C26H12Br4FeO2S12 (C2/c): theory against experiment

Volume
- expt.: 15.47 Å³/atom (296 K, diffraction)
- calculated, r2SCAN+D3(BJ): 15.05 Å³/atom
- calculated, rVV10: 14.92 Å³/atom